Simulation summary

With PET-OMat-S (machine-learned potential), we obtain for rhombohedral IrCo4Ni2 [R3m, no. 160] a ΔEf of 0.1 eV/atom.

Calculations on cubic ZrCu4Mg [F-43m, no. 216] with PET-OMat-S (machine-learned potential) yield a ΔEf of -0.1 eV/atom.

With PBEsol, we obtain for rhombohedral CsAuF6 [R-3, no. 148] a ΔEf of -1.5 eV/atom.

Calculations on FeNi2 [P-3m1] with WC yield a ΔEf of 0.0 eV/atom.

Calculations on Ir4Ru5Ni [P4/mmm] with PBEsol yield a ΔEf of 0.0 eV/atom.

With PET-OMat-S (machine-learned potential), we obtain for tetragonal Ca2Rh [I4/mcm, no. 140] a ΔEf of -0.3 eV/atom.

Calculations on trigonal CoPdAu2In [P3m1, no. 156] with PBEsol yield a ΔEf of 0.1 eV/atom.

With r²SCAN, we obtain for tetragonal Cs3MnO4 [I-42m, no. 121] (remark: doubtful: two programs disagree under PBEsol) a ΔEf of -1.8 eV/atom.

With r²SCAN, we obtain for monoclinic Pt2NiAgTi8 [P2/m, no. 10] (remark: doubtful: it includes the strain energy of another functional's geometry) a ΔEf of -0.3 eV/atom.

With PET-OMAD-S (machine-learned potential), we obtain for monoclinic KHSe [Cc, no. 9] a ΔEf of -0.6 eV/atom. In experiments on KHSe (R-3m), the formation enthalpy is -0.518 eV/atom.

With MACE-MPA-0 (machine-learned potential), we obtain for D0c Pt3Al a ΔEf of -0.7 eV/atom. Measurements on Pt3Al (P4/mbm) find a formation enthalpy of -280 kJ/mol (quoted from the de Boer 1988 and Pretorius 1991 compilations).

Calculations on Ta2WMo5 [I4/mmm] with PET-MAD-S 1.6 (machine-learned potential) yield a ΔEf of -0.1 eV/atom.

With HSE06, we obtain for PbGe8Si3 [P3m1] (remark: doubtful: it includes the strain energy of another functional's geometry) a ΔEf of 0.1 eV/atom.

Calculations on monoclinic HfTa2Pt2S10 [C2/m, no. 12] with r2SCAN+D3(BJ) yield a ΔEf of -1.0 eV/atom.

Calculations on monoclinic SnSe2 [P21/c, no. 14] with r2SCAN+D3(BJ) yield a ΔEf of -0.4 eV/atom. Experimentally, SnSe2 (P-3m1) has a formation enthalpy of -120 kJ/mol (298 K, thermochemical tables).

With PBEsol, we obtain for Ga4N2PSb [Amm2] a ΔEf of 0.0 eV/atom.